Calculations on Co2Na7O6 (space group Cc) with HSE06 yield a calculated Eg^dir of 2.49 eV. With HSE06, we obtain for fergusonite NbTmO4 (remark: 4f levels left out) a calculated Eg^dir of 5.39 eV. With HSE06, we obtain for Mo2PuLi2O10 (space group P-1) a calculated Eg^dir of 3.44 eV. Calculations on UInMg2S6 (space group R3) with HSE06 yield a calculated Eg^dir of 2.44 eV. With GW (G₀W₀@HSE06), we obtain for Sb2Te2S (space group R-3m) a calculated Eg^dir of 0.55 eV, a quasiparticle renormalization factor Z at the VBM of 0.77 and a quasiparticle weight at the conduction band minimum of 0.78. With r²SCAN, we obtain for PuMgNa2S4 (space group P2/m) a calculated Eg^dir of 1.01 eV and a calculated electronic band gap Eg with SOC included of 0.89 eV. Calculations on C26H18F8N4O8 (space group P-1) with HSE06 yield a calculated Eg^dir of 4.35 eV and a calculated electronic band gap Eg with SOC included of 4.35 eV. With HSE06, we obtain for MoLiCs2Br6 (space group Fm-3m) a calculated Eg^dir of 2.99 eV. With HSE06, we obtain for Pb2WO5 (space group C2/m) a calculated Eg^dir of 4.29 eV, a calculated electronic band gap Eg with SOC included of 3.88 eV and a calculated minimum direct band gap with spin-orbit coupling of 4.18 eV. As measured, it has a band gap of 3.9 eV (powder, UV/Vis reflectance absorption edge). As measured, Pb2WO5 (C2/c) has a band gap of 3.4 eV (powder, UV/Vis reflectance edge). Calculations on Mg2TlCs3Br8 (space group P-3m1) with HSE06 yield a calculated Eg^dir of 5.00 eV, a calculated electronic band gap Eg with SOC included of 4.48 eV and a calculated minimum direct band gap with spin-orbit coupling of 4.70 eV. Calculations on MgHfN2 (space group Pnma) with HSE06 yield a calculated Eg^dir of 2.73 eV, a calculated electronic band gap Eg with SOC included of 2.64 eV and a calculated minimum direct band gap with spin-orbit coupling of 2.73 eV. Calculations on TlPbInBr6 (space group P-31c) with HSE06 yield a calculated Eg^dir of 3.25 eV, a calculated electronic band gap Eg with SOC included of 3.00 eV and a calculated minimum direct band gap with spin-orbit coupling of 3.18 eV. Calculations on Nb2CoMg2O8 (space group C2/c) with HSE06 yield a calculated Eg^dir of 4.07 eV. Calculations on ZnSrAsH (space group P3m1) with HSE06 yield a calculated Eg^dir of 2.13 eV and a calculated electronic band gap Eg with SOC included of 2.04 eV. With HSE06, we obtain for Rb2FeTe3O12 (space group R-3m) a calculated Eg^dir of 1.39 eV and a calculated electronic band gap Eg with SOC included of 1.36 eV. Calculations on Ga2SrI8 (space group C2/m) with HSE06 yield a calculated Eg^dir of 3.31 eV, a calculated electronic band gap Eg with SOC included of 2.94 eV and a calculated minimum direct band gap with spin-orbit coupling of 2.99 eV. Calculations on CaFeCmHfO6 (space group F-43m) with HSE06 yield a calculated Eg^dir of 3.73 eV and a calculated electronic band gap Eg with SOC included of 3.46 eV. With GW (G₀W₀@HSE06), we obtain for Hg3MgSe4 (space group P-43m) a calculated Eg^dir of 1.06 eV, a quasiparticle renormalization factor Z at the VBM of 0.75, a quasiparticle weight at the conduction band minimum of 0.78, a calculated electronic band gap Eg with SOC included of 0.97 eV and a calculated minimum direct band gap with spin-orbit coupling of 0.97 eV. Calculations on MoLi2Na2O4 (space group P-1) with HSE06 yield a calculated Eg^dir of 1.95 eV. With r²SCAN, we obtain for Na2S3 (space group C2/c) a calculated Eg^dir of 1.30 eV. With HSE06, we obtain for C11H11ClN2O (space group P21) a calculated Eg^dir of 3.61 eV and a calculated electronic band gap Eg with SOC included of 3.61 eV. Calculations on C6H4AgN3O3 (space group P21/c) with HSE06 yield a calculated Eg^dir of 3.72 eV and a calculated electronic band gap Eg with SOC included of 3.67 eV. Calculations on K2CoBr5 (space group I4mm) with HSE06 yield a calculated Eg^dir of 0.63 eV. Calculations on Li2MnGeCl6 (space group R3) with HSE06 yield a calculated Eg^dir of 4.59 eV.